| compound | symmetry | system | method | remark | result | experiment |
|---|---|---|---|---|---|---|
| PbAl2HfO6 | P4/mmm, #123 | - | WC | doubtful | directionally averaged hole effective mass (harmonic mean) 2.469 m_0 | - |
| InGa3As4 | Cc, #9 | - | PBE | doubtful: it includes the strain energy of another functional's geometry | ΔE relative to the Cm ordered structure (42% unlike pairs) -2.263 meV per atom | - |
| NbW3S4Se4 | Pm, #6 | uniaxial [010] strain of +1.5% | GFN1-xTB (tight binding) | - | average DOS within approximately ±0.4 eV of the Fermi level 0.310 states/eV per atom; energy relative to the unstrained structure 1.826 meV per atom; uniaxial stress σ (positive in tension) 2.135 GPa | - |
| Eu5Ag19B6 | P6/mmm | - | PBE+U | - | formation energy per atom 0.18 eV atom⁻¹ | - |
| Pt5InAl | P4/mmm | - | PBE | - | lowest q = 0 optical phonon frequency ν_opt (minus sign if imaginary) 58.15 cm-1 | - |
| Mn3RhN | Pm-3m, #221 | 3 GPa | PBE+rVV10L | without LO-TO splitting | highest phonon wavenumber at q = 0 (without LO–TO splitting) 608 cm-1 | - |
| Fe2OSe | Cmmm, #65 | under biaxial strain of +2% in the (001) plane | optB86b-vdW+U | - | net magnetization 0.00 μB per atom | - |
| MgCd4Zn3O8 | Pm, #6 | uniaxial [001] strain of +2.4% | LDA | - | directionally averaged hole effective mass (harmonic mean) 0.249 m_0; energy relative to the unstrained structure 1.819 meV per atom; uniaxial stress σ (positive in tension) 1.883 GPa | - |
| PbZrO3 | P4mm, #99 | under biaxial strain of +3.6% in the (100) plane | rVV10 | - | energy relative to the unstrained structure 23.17 meV per atom; mean in-plane stress σ∥ (positive = tensile) 6.250 GPa | - |
| HgZnS2 | P3m1, #156 | - | HSE06@PBE | - | computed bandgap 1.30 eV | - |
| CaAu2Si2 | I4/mmm, #139 | - | vdW-DF-cx | - | average volume per atom 18.7 Å³/atom | volume 18.70 Å³/atom (diffraction) |
| Hf3S4Se2 | P3m1, #156 | - | rev-vdW-DF2 | - | average volume per atom 22.9 Å³/atom | - |
| EuSrTi2O6 | P4/mmm, #123 | - | PBEsol | - | maximum atom-resolved spin moment 6.455 Bohr magnetons | - |
| C16 Al2Cu | - | - | PBE | - | average volume per atom 14.9 Å³/atom | volume 14.96 Å³/atom (diffraction) |
| SnSi4C5 | P3m1, #156 | - | PBE | - | formation energy per atom 0.08 eV atom⁻¹ | - |
| FePtPdNi | R3m, #160 | under biaxial strain of -2% in the (10-10) plane | EAM (force field) | - | energy relative to the unstrained structure 8.135 meV per atom; mean in-plane stress σ∥ (positive = tensile) -5.085 GPa | - |
| AgCuN | P-6m2, #187 | - | SevenNet-l3i5 (machine-learned potential) | - | formation energy per atom 0.70 eV atom⁻¹ | - |
| AlBNAs | P-6m2, #187 | - | PBE+D3(BJ) | - | c33 37.24 GPa; c44 8.59 GPa; Poisson's ratio from the Hill-averaged bulk and shear moduli 0.260 | - |
| Cu6TeSe5 | P3m1, #156 | under biaxial strain of +1% in the (0001) plane | PET-MAD-S 1.6 (machine-learned potential) | - | energy relative to the unstrained structure 1.618 meV per atom; mean in-plane stress σ∥ (positive = tensile) 1.255 GPa | - |
| HfTaC2 | R-3m, #166 | under biaxial strain of -1.5% in the (0001) plane | MACE-MPA-0 (machine-learned potential) | - | energy relative to the unstrained structure 11.44 meV per atom; mean in-plane stress σ∥ (positive = tensile) -10.58 GPa | - |
| SnSSe | P63mc | - | PBE+D3(BJ) | - | average volume per atom 24.2 Å³/atom | - |
| ScAl3O6 | R3, #146 | ε = +3.6% along [0001], all other strain components zero | PBE | - | computed bandgap 5.16 eV | - |
| HfMoN2 | P63/mmc | at 4 GPa | PBEsol | - | average DOS within approximately ±0.2 eV of the Fermi level 0.516 states/eV per atom | - |
| CuSn3O4 | P4mm, #99 | 3 GPa | r²SCAN+rVV10 | - | computed bandgap 0.00 eV | - |